DFT-r2SCAN run on tetragonal Pt4Au5 (I4/mmm, no. 139) finished: plasma frequency = 6.01 eV, rms electron group velocity at EF = 5.97 ×10⁵ m/s, bulk resistivity × electron mean free path = 9.08 ×10⁻¹⁶ Ω m², ωp,min = 5.73 eV, largest intraband plasma frequency = 6.54 eV, best-axis ρλ = 7.42 ×10⁻¹⁶ Ω m²
DFT-r2SCAN run on monoclinic Ni3PtSi4 (Pm, no. 6) finished: plasma frequency = 4.78 eV, rms electron group velocity at EF = 6.50 ×10⁵ m/s, bulk resistivity × electron mean free path = 14.7 ×10⁻¹⁶ Ω m², ωp,min = 3.99 eV, largest intraband plasma frequency = 5.27 eV, best-axis ρλ = 11.5 ×10⁻¹⁶ Ω m²
DFT-r2SCAN run on HfCr2Al5 (I4/mmm) finished: plasma frequency = 3.07 eV, rms electron group velocity at EF = 3.64 ×10⁵ m/s, bulk resistivity × electron mean free path = 21.3 ×10⁻¹⁶ Ω m², ωp,min = 2.37 eV, largest intraband plasma frequency = 3.37 eV, best-axis ρλ = 18.8 ×10⁻¹⁶ Ω m²
DFT-r2SCAN run on tetragonal Nb4NiRh4 (I4/mmm, no. 139) finished: plasma frequency = 3.29 eV, rms electron group velocity at EF = 2.50 ×10⁵ m/s, bulk resistivity × electron mean free path = 12.7 ×10⁻¹⁶ Ω m², ωp,min = 3.16 eV, largest intraband plasma frequency = 3.55 eV, best-axis ρλ = 11.3 ×10⁻¹⁶ Ω m²
DFT-r2SCAN run on tetragonal Ti2VFe (P4/mmm, no. 123) finished: plasma frequency = 2.87 eV, rms electron group velocity at EF = 2.39 ×10⁵ m/s, bulk resistivity × electron mean free path = 17.7 ×10⁻¹⁶ Ω m², ωp,min = 2.67 eV, largest intraband plasma frequency = 2.97 eV, best-axis ρλ = 16.4 ×10⁻¹⁶ Ω m²
DFT-r2SCAN run on orthorhombic AgAu (Pmmn, no. 59) finished: plasma frequency = 8.42 eV, rms electron group velocity at EF = 13.3 ×10⁵ m/s, bulk resistivity × electron mean free path = 9.42 ×10⁻¹⁶ Ω m², ωp,min = 7.80 eV, largest intraband plasma frequency = 9.09 eV, best-axis ρλ = 8.05 ×10⁻¹⁶ Ω m² [lab value: Au0.5Ag0.5 (alloy, Fm-3m): plasma energy = 9.02 eV (film, Drude term of a Drude plus two-critical-point model)]
DFT-r2SCAN run on orthorhombic Eu2In (Pnma, no. 62) finished: plasma frequency = 1.33 eV, rms electron group velocity at EF = 1.26 ×10⁵ m/s, bulk resistivity × electron mean free path = 38.0 ×10⁻¹⁶ Ω m², ωp,min = 1.15 eV, largest intraband plasma frequency = 1.48 eV, best-axis ρλ = 30.9 ×10⁻¹⁶ Ω m²
DFT-r2SCAN run on hexagonal Ni2TaGa (P6_3/mmc, no. 194) finished: plasma frequency = 2.92 eV, rms electron group velocity at EF = 2.84 ×10⁵ m/s, bulk resistivity × electron mean free path = 19.3 ×10⁻¹⁶ Ω m², ωp,min = 2.22 eV, largest intraband plasma frequency = 3.21 eV, best-axis ρλ = 16.8 ×10⁻¹⁶ Ω m²
DFT-r2SCAN run on monoclinic Ba8CaAu4 (C2/m, no. 12) finished: plasma frequency = 1.64 eV, rms electron group velocity at EF = 2.41 ×10⁵ m/s, bulk resistivity × electron mean free path = 47.9 ×10⁻¹⁶ Ω m², ωp,min = 1.48 eV, largest intraband plasma frequency = 1.86 eV, best-axis ρλ = 39.1 ×10⁻¹⁶ Ω m²
r²SCAN+rVV10 run on rhombohedral Na4LiPa3Se8 (R-3m, no. 166) finished: plasma frequency = 0.90 eV, rms electron group velocity at EF = 1.39 ×10⁵ m/s, bulk resistivity × electron mean free path = 90.3 ×10⁻¹⁶ Ω m², ωp,min = 0.58 eV, largest intraband plasma frequency = 1.02 eV, best-axis ρλ = 70.3 ×10⁻¹⁶ Ω m²
DFT-r2SCAN run on Pt4CuZnAl2 (R-3m) finished: plasma frequency = 7.21 eV, rms electron group velocity at EF = 8.26 ×10⁵ m/s, bulk resistivity × electron mean free path = 8.10 ×10⁻¹⁶ Ω m², ωp,min = 6.81 eV, largest intraband plasma frequency = 7.41 eV, best-axis ρλ = 7.79 ×10⁻¹⁶ Ω m²
DFT-r2SCAN run on orthorhombic Zr4PdPt (Cmmm, no. 65) finished: plasma frequency = 4.15 eV, rms electron group velocity at EF = 5.17 ×10⁵ m/s, bulk resistivity × electron mean free path = 15.4 ×10⁻¹⁶ Ω m², ωp,min = 3.85 eV, largest intraband plasma frequency = 4.55 eV, best-axis ρλ = 13.3 ×10⁻¹⁶ Ω m²
DFT-r2SCAN run on hexagonal Hf2Co3Ga (P6_3/mmc, no. 194) finished: plasma frequency = 2.02 eV, rms electron group velocity at EF = 2.63 ×10⁵ m/s, bulk resistivity × electron mean free path = 34.2 ×10⁻¹⁶ Ω m², ωp,min = 1.49 eV, largest intraband plasma frequency = 2.79 eV, best-axis ρλ = 19.6 ×10⁻¹⁶ Ω m²
DFT-r2SCAN run on monoclinic MgAg6Zn2 (C2/c, no. 15) finished: plasma frequency = 7.14 eV, rms electron group velocity at EF = 11.4 ×10⁵ m/s, bulk resistivity × electron mean free path = 11.5 ×10⁻¹⁶ Ω m², ωp,min = 6.65 eV, largest intraband plasma frequency = 7.59 eV, best-axis ρλ = 10.3 ×10⁻¹⁶ Ω m²
DFT-r2SCAN run on tetragonal TiVCu4Zn2 (P4/mmm, no. 123) finished: plasma frequency = 2.24 eV, rms electron group velocity at EF = 2.42 ×10⁵ m/s, bulk resistivity × electron mean free path = 25.5 ×10⁻¹⁶ Ω m², ωp,min = 2.22 eV, largest intraband plasma frequency = 2.25 eV, best-axis ρλ = 25.3 ×10⁻¹⁶ Ω m²
DFT-r2SCAN run on tetragonal Nd2Cu2Cd (P4/mbm, no. 127) finished: plasma frequency = 3.78 eV, rms electron group velocity at EF = 3.85 ×10⁵ m/s, bulk resistivity × electron mean free path = 13.9 ×10⁻¹⁶ Ω m², ωp,min = 3.73 eV, largest intraband plasma frequency = 3.87 eV, best-axis ρλ = 13.6 ×10⁻¹⁶ Ω m²
DFT-r2SCAN run on trigonal HfZrSbP (P-3m1, no. 164) finished: plasma frequency = 2.51 eV, rms electron group velocity at EF = 4.59 ×10⁵ m/s, bulk resistivity × electron mean free path = 39.6 ×10⁻¹⁶ Ω m², ωp,min = 2.25 eV, largest intraband plasma frequency = 2.64 eV, best-axis ρλ = 35.5 ×10⁻¹⁶ Ω m²
DFT-r2SCAN run on tetragonal Au6ZnGe (I4/mmm, no. 139) finished: plasma frequency = 6.47 eV, rms electron group velocity at EF = 9.90 ×10⁵ m/s, bulk resistivity × electron mean free path = 12.1 ×10⁻¹⁶ Ω m², ωp,min = 5.70 eV, largest intraband plasma frequency = 6.82 eV, best-axis ρλ = 11.2 ×10⁻¹⁶ Ω m²
DFT-r2SCAN run on triclinic Pd2Cu8Zn (P-1, no. 2) finished: plasma frequency = 7.13 eV, rms electron group velocity at EF = 8.98 ×10⁵ m/s, bulk resistivity × electron mean free path = 8.92 ×10⁻¹⁶ Ω m², ωp,min = 6.75 eV, largest intraband plasma frequency = 7.50 eV, best-axis ρλ = 8.21 ×10⁻¹⁶ Ω m²
DFT-r2SCAN run on Y6SiS4 (Cmcm) finished: plasma frequency = 2.41 eV, rms electron group velocity at EF = 3.01 ×10⁵ m/s, bulk resistivity × electron mean free path = 28.1 ×10⁻¹⁶ Ω m², ωp,min = 2.30 eV, largest intraband plasma frequency = 2.55 eV, best-axis ρλ = 27.4 ×10⁻¹⁶ Ω m²
DFT-r2SCAN run on monoclinic Ti2CoGe2 (C2/m, no. 12) finished: plasma frequency = 2.67 eV, rms electron group velocity at EF = 2.42 ×10⁵ m/s, bulk resistivity × electron mean free path = 18.4 ×10⁻¹⁶ Ω m², ωp,min = 2.00 eV, largest intraband plasma frequency = 2.96 eV, best-axis ρλ = 14.5 ×10⁻¹⁶ Ω m²
DFT-r2SCAN run on rhombohedral La3Pt8Cu (R3m, no. 160) finished: plasma frequency = 3.51 eV, rms electron group velocity at EF = 3.98 ×10⁵ m/s, bulk resistivity × electron mean free path = 17.1 ×10⁻¹⁶ Ω m², ωp,min = 3.38 eV, largest intraband plasma frequency = 3.58 eV, best-axis ρλ = 15.7 ×10⁻¹⁶ Ω m²
DFT-r2SCAN run on SrIrGa4 (Cmcm) finished: plasma frequency = 4.43 eV, rms electron group velocity at EF = 6.13 ×10⁵ m/s, bulk resistivity × electron mean free path = 16.4 ×10⁻¹⁶ Ω m², ωp,min = 3.51 eV, largest intraband plasma frequency = 5.55 eV, best-axis ρλ = 10.5 ×10⁻¹⁶ Ω m²
DFT-r2SCAN run on triclinic NbNi7Pt4 (P-1, no. 2) finished: plasma frequency = 3.69 eV, rms electron group velocity at EF = 2.81 ×10⁵ m/s, bulk resistivity × electron mean free path = 12.1 ×10⁻¹⁶ Ω m², ωp,min = 3.23 eV, largest intraband plasma frequency = 4.01 eV, best-axis ρλ = 10.5 ×10⁻¹⁶ Ω m²
DFT-r2SCAN run on orthorhombic BaMg5Cu2 (Immm, no. 71) finished: plasma frequency = 4.97 eV, rms electron group velocity at EF = 5.60 ×10⁵ m/s, bulk resistivity × electron mean free path = 12.9 ×10⁻¹⁶ Ω m², ωp,min = 4.50 eV, largest intraband plasma frequency = 5.80 eV, best-axis ρλ = 9.38 ×10⁻¹⁶ Ω m²
DFT-r2SCAN run on rhombohedral LaAg4ZnAl2 (R-3m, no. 166) finished: plasma frequency = 5.12 eV, rms electron group velocity at EF = 6.75 ×10⁵ m/s, bulk resistivity × electron mean free path = 14.0 ×10⁻¹⁶ Ω m², ωp,min = 3.52 eV, largest intraband plasma frequency = 5.76 eV, best-axis ρλ = 11.5 ×10⁻¹⁶ Ω m²
DFT-r2SCAN run on monoclinic ordered Pd3In1.5Ga0.5 (P2_1/m, no. 11) finished: plasma frequency = 5.21 eV, rms electron group velocity at EF = 6.78 ×10⁵ m/s, bulk resistivity × electron mean free path = 12.9 ×10⁻¹⁶ Ω m², ωp,min = 4.56 eV, largest intraband plasma frequency = 5.96 eV, best-axis ρλ = 10.2 ×10⁻¹⁶ Ω m²
DFT-r2SCAN run on trigonal CrCoAs2 (P-3m1, no. 164) finished: plasma frequency = 4.68 eV, rms electron group velocity at EF = 5.71 ×10⁵ m/s, bulk resistivity × electron mean free path = 13.4 ×10⁻¹⁶ Ω m², ωp,min = 4.11 eV, largest intraband plasma frequency = 4.95 eV, best-axis ρλ = 11.8 ×10⁻¹⁶ Ω m²
DFT-r2SCAN run on BaSr2Ge4 (Immm) finished: plasma frequency = 3.36 eV, rms electron group velocity at EF = 5.49 ×10⁵ m/s, bulk resistivity × electron mean free path = 25.8 ×10⁻¹⁶ Ω m², ωp,min = 1.98 eV, largest intraband plasma frequency = 5.00 eV, best-axis ρλ = 12.6 ×10⁻¹⁶ Ω m²
DFT-r2SCAN run on orthorhombic ScRh2Sb2 (Pmmn, no. 59) finished: plasma frequency = 3.29 eV, rms electron group velocity at EF = 4.05 ×10⁵ m/s, bulk resistivity × electron mean free path = 19.5 ×10⁻¹⁶ Ω m², ωp,min = 2.12 eV, largest intraband plasma frequency = 4.11 eV, best-axis ρλ = 11.9 ×10⁻¹⁶ Ω m²
DFT-r2SCAN run on tetragonal Mg2Pd9Sb (P4/mmm, no. 123) finished: plasma frequency = 3.98 eV, rms electron group velocity at EF = 3.39 ×10⁵ m/s, bulk resistivity × electron mean free path = 12.8 ×10⁻¹⁶ Ω m², ωp,min = 3.94 eV, largest intraband plasma frequency = 4.05 eV, best-axis ρλ = 11.1 ×10⁻¹⁶ Ω m²
DFT-r2SCAN run on Mg3Rh2Ga7 (C2/c) finished: plasma frequency = 3.50 eV, rms electron group velocity at EF = 5.20 ×10⁵ m/s, bulk resistivity × electron mean free path = 22.3 ×10⁻¹⁶ Ω m², ωp,min = 2.42 eV, largest intraband plasma frequency = 4.18 eV, best-axis ρλ = 16.7 ×10⁻¹⁶ Ω m²